Computed values

MoTi2Al6 (space group C222) / GGA-PBEsol / formation energy: -0.15 eV/atom
tetragonal La2TiScO6 (space group P4/mmm) / LDA / formation energy: -3.69 eV/atom
orthorhombic In2Al2P3Sb (space group Amm2) / RPBE (remark: doubtful: it includes the strain energy of another functional's geometry) / formation energy: -0.30 eV/atom
rhombohedral Pd3Co3Sn2 (space group R-3m) / PET-OMat-S (machine-learned potential) / formation energy: -0.11 eV/atom
V2CrTa3C6 (space group C2/m) / PET-OMat-S (machine-learned potential) / formation energy: -0.42 eV/atom
KNaCoF4 (space group Fmm2) / GGA-PBE / formation energy: -2.28 eV/atom
trigonal YSc5N6 (space group P-3m1) / GGA-PBEsol / formation energy: -2.03 eV/atom
monoclinic AlNbO4 (space group P21) / MACE-MPA-0 (machine-learned potential) / formation energy: -2.81 eV/atom
trigonal HgBeS2 (space group P3m1) / LDA / formation energy: -0.68 eV/atom
orthorhombic TiTaAl2 (space group Pmmm) / GGA-PBEsol / formation energy: -0.32 eV/atom
SrVF7 (space group P21/m) / PBE+U / formation energy: -3.25 eV/atom
La4B2N5 (space group C2/m) / PET-OMat-S (machine-learned potential) / formation energy: -1.40 eV/atom
rhombohedral Sn2PbSi (space group R3m) / RPBE / formation energy: 0.22 eV/atom
Na6SbBi (space group P-6m2) / PET-MAD-S 1.6 (machine-learned potential) / formation energy: -0.54 eV/atom
cubic BaSrHfZrO6 (space group F-43m) / GGA-PBE / formation energy: -3.34 eV/atom
cubic HfFe2 (space group Fd-3m), in the ferromagnetic phase / GGA-PBEsol / formation energy: -0.37 eV/atom
rhombohedral Nb3TaCo12 (space group R-3m) / SevenNet-0 (machine-learned potential) / formation energy: -0.18 eV/atom
Sb4AlGaN6 (space group Cm) / r²SCAN (remark: doubtful) / formation energy: 0.02 eV/atom
orthorhombic ScTaSn2 (space group Pmn21) / GGA-PBE (remark: doubtful: it includes the strain energy of another functional's geometry) / formation energy: 0.01 eV/atom
AgAsO2 (space group P4mm) / PBE+D3(BJ) / formation energy: -0.39 eV/atom
tetragonal In3GaSb2As2 (space group P-4m2) / GGA-PBEsol / formation energy: -0.12 eV/atom
NiB (space group Pnma) / AM05 (remark: doubtful: it includes the strain energy of another functional's geometry) / formation energy: -0.30 eV/atom; vs lab value: NiB (Cmcm): formation enthalpy -46 kJ/mol (quoted from thermochemical reference data)
CuSnO2 (space group P4mm) / SevenNet-l3i5 (machine-learned potential) (remark: doubtful: it includes the strain energy of another functional's geometry) / formation energy: -0.85 eV/atom
Sr3Sc3In2C2 (space group P-4m2) / r²SCAN / formation energy: -0.20 eV/atom